DFT results

Formula & Space group & Theory & Volume [Å³ per atom] & observed \\
\hline
TcReSe$_{2}$S$_{2}$ & P-1 & vdW-DF-cx & 19 & - \\
SiP (silicon phosphide) & C2/m & HSE06 & 23 & SiP (Cmc21): volume = 20.64 Å³/atom (293 K, diffraction) \\
Sr4Mg8In3Ga3Al2N16 & Pm & r2SCAN & 13 & - \\
lanthanum titanium tungsten oxide (La$_{4}$Ti$_{2}$W$_{7}$O$_{27}$) & P-3 & r2SCAN & 13 & - \\
chalcopyrite SnMgAs$_{2}$ & - & HSE06 & 28 & - \\
Pt$_{3}$Cd$_{2}$HgTe$_{6}$Cl$_{6}$ & P-31m & r2SCAN+rVV10 & 27 & - \\
RuPo$_{2}$ & Pa-3 & r2SCAN & 25 & - \\
Cu2ZnSnSe2S2 & Fmm2 & HSE06 & 22 & - \\
Bi$_{8}$SiF$_{6}$ & C2/c & r2SCAN & 25 & - \\
mercury telluride (HgTe$_{2}$) & P3$_{2}$21 & r2SCAN+rVV10 & 32 & - \\
potassium gold bismuth bromide (KAuBiBr) & C2/m & optB86b-vdW & 32 & - \\
Sc$_{5}$Te$_{4}$Se & I4/mmm & r2SCAN+rVV10 & 24 & - \\